* OsTcO6 (P4/mmm, No. 123): optB88-vdW volume 13 Å^3/atom
* sodium ferrite (C2/m, No. 12): PBE volume 11 Å^3/atom; vs lab value: NaFeO2 (Pna21): volume 13.60 Å³/atom (diffraction)
* Li2TaNbO6 (R3), +1.6% uniaxial strain along [0001], other dimensions held: PET-OMat-S+D3(BJ) (machine-learned potential) ΔE vs. the undeformed cell 2.082 meV atom⁻¹, uniaxial normal stress (compression negative) 3.869 GPa
* ZrMoC2 (R-3m, No. 166): PBE formation energy from the elements -0.5 eV atom⁻¹
* Pb3Zr2TiO9 (Amm2, No. 38): PBE formation energy from the elements -2.4 eV atom⁻¹
* TaNbGe4 (F222, No. 22): PET-MAD-S 1.6 (machine-learned potential) formation energy from the elements -0.3 eV atom⁻¹
* RuIr (P-6m2, No. 187): optB88-vdW (remark: doubtful: it includes the strain energy of another functional's geometry) ΔE (vs. P4/mmm phase) 7.37 meV atom⁻¹
* In3GaN3As (Amm2): TPSS volume 18 Å^3/atom
* Cd7HgTe8 (Cm, No. 8): HSE06@PBE calculated smallest direct gap 1.270 eV
* Ti2Mo2C3 (R3m, No. 160): PBEsol D(E) averaged from about 0.2 eV below to about 0.2 eV above EF 0.539 states/eV per atom
* FePd6Ag (P4/mmm, No. 123): LDA magnetization M 0.6 μB per atom
* Ba2CoWO6 (Fm-3m), +0.75% biaxial strain in the (001) plane: PBEsol D(E) averaged from about 0.2 eV below to about 0.2 eV above EF 0.461 states/eV per atom, spin polarisation near the Fermi level -99.92 %, maximum atom-resolved spin moment 2.588 μB, ΔE vs. the undeformed cell 0.612 meV atom⁻¹, mean in-plane stress (negative in compression) 1.233 GPa; vs lab value: unstrained Ba2CoWO6 (cubic double perovskite, rock-salt ordered, Fm-3m): ordered moment 2 μB (powder, for Co, 2 K, neutron diffraction)